Computed values

SevenNet-0 (machine-learned potential) predicts that Co2Ni (P-3m1) has a mean atomic volume of 10.9 Å³/atom.

MACE-MPA-0+D3(BJ) (machine-learned potential) gives BiAsSeTe2 (R3m) a mean atomic volume of 28.8 Å³/atom.

DFT (r2SCAN) gives CsRb3Pt2Cl12 (P-4m2) a mean atomic volume of 28.4 Å³/atom.

AM05 gives demicheleite-(I) (BiSI) (Pnma) a mean atomic volume of 33.1 Å³/atom. Experimentally, BiSI (Pnma) has a volume of 29.62 Å³/atom (diffraction).

r2SCAN+D3(BJ) gives ThGeO4 (I41/amd) a mean atomic volume of 14.3 Å³/atom. Measurements on ThGeO4 (I41/amd) find a volume of 14.24 Å³/atom (diffraction).

DFT (PBEsol) predicts that Bi4Te2Se (R-3m) has a mean atomic volume of 32.3 Å³/atom.

PET-MAD-S 1.6 (machine-learned potential) gives Hf4C3N (Pm-3m) a mean atomic volume of 12.3 Å³/atom.

rigid-ion Morse (force field) gives anatase-type ZrO2 a mean atomic volume of 14.2 Å³/atom. When ZrO2 (P21/c) is measured, the volume is 11.88 Å³/atom (diffraction).

r2SCAN+D3(BJ)-ATM predicts that ordered Sn0.5Ge0.5O2 (Pc) has a mean atomic volume of 15.7 Å³/atom.

PET-MAD-S 1.6 (machine-learned potential) gives ordered GaP0.5As0.5 (P3m1) a mean atomic volume of 21.5 Å³/atom.

DFT (PBE) predicts that ilmenite-type MgGeO3 (R-3) (remark: doubtful: the cell isn't fully relaxed) has a mean atomic volume of 10.3 Å³/atom. In the lab, MgGeO3 (R-3) shows a volume of 9.67 Å³/atom (diffraction).

DFT (LDA) gives ordered Cd0.2Zn0.8Te0.6Se0.4 (Cm) a mean atomic volume of 26.0 Å³/atom.

SevenNet-l3i5+D3(BJ) (machine-learned potential) gives SnSiO4 (C2221) a mean atomic volume of 15.3 Å³/atom.

MACE-MPA-0 (machine-learned potential) gives Cd2ZnSTe2 (Imm2) a mean atomic volume of 30.7 Å³/atom.

BLYP gives ordered Ba0.5Sr0.5TiO3 (I4mm) a mean atomic volume of 13.5 Å³/atom.

DFT (PBEsol) gives ordered Si0.5Ge0.25Sn0.25 (P3m1) a mean atomic volume of 23.9 Å³/atom.

DFT (r2SCAN) gives Pb4Si4C5Ge3 (Pm) a mean atomic volume of 18.4 Å³/atom.

PBE+D3(BJ) gives Janus SnSSe (P3m1) a mean atomic volume of 23.9 Å³/atom.

optB88-vdW predicts that CdSiSeTe2 (R3m) has a mean atomic volume of 27.4 Å³/atom.

PBE+D3(BJ) predicts that HfSSe (P3m1) has a mean atomic volume of 22.9 Å³/atom.

DFT (r2SCAN) gives zinc-blende GaP (F-43m) a mean atomic volume of 20.2 Å³/atom. When GaP (F-43m) is measured, the volume is 20.24 Å³/atom (diffraction).

DFT (LDA) gives Al2NP (P3m1) a mean atomic volume of 14.6 Å³/atom.

DFT (PBEsol) gives rock-salt TaC a mean atomic volume of 10.9 Å³/atom. Measurements on TaC (Fm-3m) find a volume of 11.04 Å³/atom (diffraction).

DFT (PBE) gives KH (Fm-3m) a mean atomic volume of 22.7 Å³/atom. When it is measured, the volume is 23.15 Å³/atom (diffraction).

SevenNet-l3i5+D3(BJ) (machine-learned potential) predicts that ordered Hf0.5Zr0.5S2 (C2/m) has a mean atomic volume of 21.9 Å³/atom.

DFT (PBEsol) gives Cs2AgInBr5Cl (I4mm) a mean atomic volume of 31.7 Å³/atom.

MACE-MPA-0+D3(BJ) (machine-learned potential) predicts that ordered Y3Ta0.5Nb0.5O7 (C2/m) has a mean atomic volume of 13.3 Å³/atom.

DFT (PBEsol) gives BaSeO3 (P21/m) a mean atomic volume of 17.0 Å³/atom.

PBE+D3(BJ) gives ordered In0.5Ga0.5Te0.25S0.75 (R3m) a mean atomic volume of 25.7 Å³/atom.

PBE+D3(BJ) predicts that LiAuI4 (P21/c) has a mean atomic volume of 31.9 Å³/atom. In the lab, it shows a volume of 33.09 Å³/atom (diffraction).

SevenNet-0 (machine-learned potential) predicts that tetragonal GeO2 has a mean atomic volume of 9.7 Å³/atom. In experiments on it, the volume is 9.22 Å³/atom (diffraction).

DFT (PBE) gives HfZrO4 (P21/c) a mean atomic volume of 12.9 Å³/atom.